DFT results

BiInO3 in Pna21 was studied in DFT-HSE06, where its ΔH_f equals -1.33 eV per atom. Within DFT-r2SCAN, cubic potassium metaphosphate in #198 is found to have a ΔH_f of -2.42 eV per atom. In experiments on KPO3 (monoclinic, P21/c), the formation enthalpy is -1246 kJ/mol. tetragonal NaSr2BiTe in #129 was studied in r2SCAN+rVV10, where its ΔH_f equals -1.33 eV per atom. monoclinic NbVO4 in #14 was studied in r2SCAN+U, where its ΔH_f equals -2.81 eV per atom. Within r2SCAN+U, MoO3 in I-42d is found to have a ΔH_f of -1.88 eV per atom. In experiments on MoO3 (Pnma), the formation enthalpy is -745.3 kJ/mol (298 K, Kubaschewski thermochemical tables). tetragonal K2Pt3Ge4 in #139 was studied in r2SCAN+rVV10, where its ΔH_f equals -0.34 eV per atom. lisiguangite (BiCuPtS3) was studied in DFT-HSE06, where its ΔH_f equals -0.46 eV per atom. Within DFT-r2SCAN, cubic Na3Ga3As4O12 in #219 is found to have a ΔH_f of -1.67 eV per atom. Within r2SCAN+U, cubic Sr2GaCrO6 in #225 is found to have a ΔH_f of -2.52 eV per atom. Within DFT-r2SCAN, monoclinic Zn2Be5O7 in #5 is found to have a ΔH_f of -2.52 eV per atom. Within DFT-r2SCAN, orthorhombic Hf3Sn7O20 in #65 is found to have a ΔH_f of -2.42 eV per atom. majindeite (Mg2Mo3O8) was studied in r2SCAN+rVV10, where its ΔH_f equals -2.47 eV per atom. Within DFT-HSE06, orthorhombic Na11La3H8O6 in #65 is found to have a ΔH_f of -1.25 eV per atom. Ba3Ag2O5 in Pbca was studied in DFT-HSE06, where its ΔH_f equals -1.62 eV per atom. trigonal Cr2ZrTe4 in #164 was studied in r2SCAN+rVV10, where its ΔH_f equals -0.60 eV per atom. Within DFT-r2SCAN, orthorhombic Al2BN3 in #36 is found to have a ΔH_f of -1.36 eV per atom.